Crystal & Space group & System & Functional & Remark & Calculated electronic band gap [eV] & expt. \\
\hline
NbI₅ & P1̄, triclinic & - & PBE0 & - & 2.39 & NbI5 (phase not stated): band gap = 1.0 eV \\
In(OH)₃ & R3̄, rhombohedral & on the r2SCAN structure & an optimally tuned hybrid with spin-orbit coupling & - & 6.12 & In(OH)3 (Im-3): band gap = 5.17 eV \\
GdB₆ & Pm3̄m, cubic & - & vdW-DF2 & - & 0.00 & - \\
Tl₂SnS₃ & C2/m, monoclinic & on the r2SCAN+rVV10 structure & DD-r2SCANH with spin-orbit coupling & - & 1.45 & band gap = 1.44 eV (indirect) \\
Li₂O & Fm3̄m, cubic & - & HSE06 & - & 6.66 & band gap = 8.0 eV \\
SrBi2O6 & P-31m & on the r2SCAN structure & G0W0@r2SCAN, plus r2SCAN's shift by spin-orbit coupling & - & 3.14 & optical gap = 2.0 eV (diffuse reflectance) \\
goslarite (ZnSO₄·7H₂O) & - & - & B3LYP & - & 6.72 & - \\
AgPd(IO₃)₃ & P1̄, triclinic & on the r2SCAN structure & DD-r2SCANH with spin-orbit coupling & - & 3.96 & - \\
α-CuInSe₂ & - & - & r2SCANh & - & 0.70 & band gap = 1.04 eV (chalcopyrite) \\
rock-salt NaBr & Fm-3m & on the r2SCAN+rVV10 structure & G0W0@PBE & - & 6.91 & band gap = 7.1 eV \\
Na₂SO₃ & P3̄, trigonal & - & PBEsol & - & 4.84 & - \\
perovskite PrScO₃ & - & - & optB88-vdW & 4f levels left out & 4.32 & band gap = 4.74 eV \\